{"formula": "bismuth trioxide", "sg": "Iba2", "xc": "r2SCAN+rVV10", "bulk elastic modulus [GPa]": 38, "measured": "Bi2O3 (alpha, monoclinic, P21/c): bulk modulus 85.4 GPa (powder, 300 K, high-pressure synchrotron XRD)"}
{"formula": "Zn3PtRhNa", "sg": "P6/mmm", "xc": "r²SCAN", "bulk elastic modulus [GPa]": 93}
{"formula": "AlCo2GeSi", "sg": "P3m1", "xc": "r²SCAN", "bulk elastic modulus [GPa]": 180}
{"formula": "KCuCoSe2", "sg": "I-4m2", "xc": "r²SCAN", "bulk elastic modulus [GPa]": 36}